Calculated properties

Compound	Space group	Theory	Result	measured
monoclinic TbO2H	-	a symmetry test for polarity (on r2SCAN+rVV10's structure)	theoretical polarization switching field 0.0 MV/cm	-
Pb2Tl2Ge2O7	P-3m1	r2SCAN	volume per atom 18.2 Å^3/atom	-
NiCuH2	R-3m	r2SCAN	volume per atom 6.7 Å^3/atom	-
GaCuCl4	P-42c	HSE06	calculated bandgap energy 3.78 eV	-
Na2As2SeS3	P1	an optimally tuned hybrid with spin-orbit coupling	calculated bandgap energy 2.83 eV	-
Ga2Te5	I4/m	HSE06	calculated lowest direct bandgap 1.56 eV	Ga2Te5 (I4/m): smallest direct gap = 1.36 eV (film, optical absorption corrected for scattering)
Y2Zn3P4	P63/mmc	r2SCAN	mass density 4.57 g/cc; E_coh per atom 3.91 eV/atom; N(EF) 0.027 per eV per atom	-
HfRh	Pm-3m	r2SCAN	mass density 13.60 g/cc; E_hull (compound itself excluded from the hull) 73 meV atom⁻¹; N(EF) 0.89 per eV per atom	-